[r2SCAN] rutile NiF2: volume = 11.0 Å³/atom [expt.: volume 11.12 Å³/atom (diffraction)]
[PBE] Mg3Cd2Zn3O8 (space group P3m1), +1.5% uniaxial strain along [1-100]: volume = 13.4 Å³/atom
[PBE] ThMn12-type DyTiFe11 (space group Imm2, #44): volume = 13.0 Å³/atom
[PBE] BiSbTe3 (space group Cc, #9): volume = 35.7 Å³/atom